We ran HSE06+BSE on CaCsSbCl₆ (space group P312, no. 149) and found that its median energy of the optical transitions is 6.781 eV.
When PdCuTi (space group P6/mmm, no. 191) is calculated with PET-OMAD-S (machine-learned potential), the shear modulus (Hill average) is 32.39 GPa, the Young's modulus (Hill average) is 90.84 GPa, the elastic constant C11 is 243.2 GPa, the elastic constant C12 is 173.0 GPa, the elastic constant C13 is 73.10 GPa and the elastic constant C33 is 276.9 GPa.
When SnSr₂O₂S₂ (space group C2/m, no. 12) is calculated with DFT (PBEsol), the energy of formation is -1.99 eV per atom.
We ran LDA+U on FeTlCl₆ (space group R-3, no. 148) (spins parallel) and found that its net moment is 0.62 μB per atom.
When Mo₂Ti₂CN (space group Imm2, no. 44) is calculated with SCAN, the density of states within about 0.2 eV of the Fermi level is 0.746 states/eV per atom.
When In₂BaO₄ (space group R-3m, no. 166) (+1.8% shear strain between [1-100] and [11-20]) is calculated with HSE06+D3, the theoretical smallest direct gap is 2.708 eV, the energy relative to the unstrained cell is 0.335 meV/atom and the shear stress is 0.350 GPa. As measured, unstrained In2BaO4 (monoclinic, P21/c) has a band gap of 2.8 eV (powder, diffuse reflectance).
We ran DFT (r2SCAN) on hexagonal ZnTe (space group P6₃mc, no. 186) (+1% uniaxial strain along [11-20]) and found that its volume is 28.7 Å³ per atom. In experiments on unstrained ZnTe (P63mc), the volume is 27.59 Å³/atom (diffraction).
When CuNb (space group P4/mmm, no. 123) is calculated with MACE-MPA-0 (machine-learned potential) (remark: without LO-TO splitting), the top optical phonon is 216 cm⁻¹.
We ran DFT (PBEsol) on TiFe2Al (space group P4/mmm) (-2.25% biaxial strain in the (100) plane) and found that its lowest optical phonon at the zone centre (negative if imaginary) is 206.2 cm⁻¹.
We ran PET-OMat-S (machine-learned potential) on WTaCr₂N₄ (space group P3m1, no. 156) and found that its lowest optical phonon at the zone centre (negative if imaginary) is 33.93 cm⁻¹.
When Nb₂WTaSi₄Sb₄ (space group I4mm, no. 107) is calculated with rev-vdW-DF2 (remark: doubtful: it includes the strain energy of another functional's geometry), the energy of formation is -0.27 eV per atom.
When Zn₇S₃Te₄ (space group R3m, no. 160) is calculated with Stillinger-Weber (force field), the lowest optical phonon at the zone centre (negative if imaginary) is 30.19 cm⁻¹.